Computed values

filled skutterudite CeOs4P12 by optB86b-vdW -> ΔHf -0.65 eV atom⁻¹
GaCl3 (C2/m) by vdW-DF3-opt2 -> ΔHf -1.24 eV atom⁻¹ [experiment: formation enthalpy -525 kJ/mol (298 K, thermochemical tables)]
Na2B8O13 (P21/c) by r2SCAN+rVV10 -> ΔHf -2.59 eV atom⁻¹ [experiment: formation enthalpy -5902.8 kJ/mol (298 K)]
monoclinic CuF2 (P21/c) by BEEF-vdW -> ΔHf -1.62 eV atom⁻¹ [experiment: formation enthalpy -128.8 kcal/mol (single crystal, 298.15 K, fluorine combustion calorimetry)]
alpha-ThSi2-type LaSi2 by HSEsol -> ΔHf -0.74 eV atom⁻¹ [experiment: formation enthalpy -183 kJ/mol (298 K)]
AlV4S8 (F-43m) by revPBE+D3 -> ΔHf -1.04 eV atom⁻¹
beta-MnS (F-43m) by revPBE -> ΔHf -0.68 eV atom⁻¹ [experiment: formation enthalpy -47.6 kcal/mol (β, sphalerite, 298 K)]
Cr2GeC MAX phase by rev-vdW-DF2 -> ΔHf -0.12 eV atom⁻¹
CaV2O6 (C2/m) by BEEF-vdW -> ΔHf -2.65 eV atom⁻¹ [experiment: formation enthalpy -2330 kJ/mol (298 K)]
Th3P4-type La3Se4 by optB86b-vdW -> ΔHf -2.09 eV atom⁻¹ [experiment: formation enthalpy -1340 kJ/mol (298 K)]
NaInO2 (R-3m) by r²SCAN -> ΔHf -1.88 eV atom⁻¹
Sc5Sn3 (P63/mcm) by PBE+D3 -> ΔHf -0.74 eV atom⁻¹
Ba2YInTe5 (Cmc21) by vdW-DF3-opt2 -> ΔHf -1.34 eV atom⁻¹
chernovite-(Y) (YAsO4) by rev-vdW-DF2 -> ΔHf -2.53 eV atom⁻¹
B2 YRh by B3LYP -> ΔHf -1.16 eV atom⁻¹ [experiment: formation enthalpy -152 kJ/mol]
Ba2CuTeO6 (C2/m) by r2SCAN+D3 -> ΔHf -2.05 eV atom⁻¹